DFT results

Formula  Space group  Case  Functional  Remark  Result  expt.
potassium neodymium ruthenium phosphide KNdRu4P4  P4/mmm, tetragonal  -  r2SCAN meta-GGA  -  average volume per atom 18.6 Å³ per atom  -
Sr3Fe2O5(OH)2·2H2O  C2  -  r²SCAN+rVV10  -  magnetization M 0.00 μB per atom  -
nickel technetium oxide NiTcO3  R-3, rhombohedral  -  r²SCAN+U  the magnetic order is undecided  magnetisation μ_0M 0.00 T; FM stabilisation energy against the most favourable competing order -175 meV per magnetic atom  -
CsLu3As2Se2  R-3m, rhombohedral  -  r²SCAN+rVV10  -  magnetization M 0.00 μB per atom  -
NaSr2IO6  P2_1/c, monoclinic  -  r2SCAN meta-GGA  -  magnetization M 0.00 μB per atom  -
RaV2F6  P63/mmc  -  r²SCAN+U  -  theoretical lowest direct bandgap 3.02 eV  -
K2SnGeF6  Pm  -  rev-vdW-DF2  -  average volume per atom 19.3 Å³ per atom  -
lithium manganese oxide LiMn3O4  Immm, orthorhombic  double counting: following, kelvin: 600  PBEsol+DMFT at 600 K  -  proportion of states on the magnetic ions at the poorer edge of the DMFT band gap, defined as 0 if the gap is absent or set by a broad band 34 %; average long-lived magnetic moment of the Mn atoms from DMFT 4.5 Bohr magnetons  -
barium platinum hydride BaPtH6  R-3m, rhombohedral  -  r2SCAN meta-GGA  -  formation enthalpy -0.55 eV/atom  -
Na2LiBO3  P21/m  -  HSE06 hybrid DFT  -  theoretical lowest direct bandgap 5.56 eV  -
strontium fluorotitanate  R-3m, rhombohedral  -  HSE06 hybrid DFT  -  theoretical lowest direct bandgap 6.82 eV; density 3.92 g cm⁻³  -
potassium tantalum telluride K3TaTe4  Cmc2_1, orthorhombic  -  GGA-PBE  -  energy above the convex hull of competing phases -52 meV per atom  -
Na3BN2  P42/mnm  -  r2SCAN meta-GGA  -  density 2.17 g cm⁻³; energy above the convex hull of competing phases 26 meV per atom; cohesive energy of the solid 3.79 eV/atom  Na3BN2 (monoclinic, P21/c): density 2.1 g/cm³
Pd3Br2Cl4  C2/m  -  r²SCAN+rVV10  -  average volume per atom 24.1 Å³ per atom  -
AgZnPS4  Pna2_1, orthorhombic  -  r2SCAN meta-GGA  -  average volume per atom 20.9 Å³ per atom  volume 20.59 Å³/atom (diffraction)
rubidium chromium fluoride RbCr2F6  P2_12_12_1, orthorhombic  -  r²SCAN+U  -  magnetization M 0.00 μB per atom  -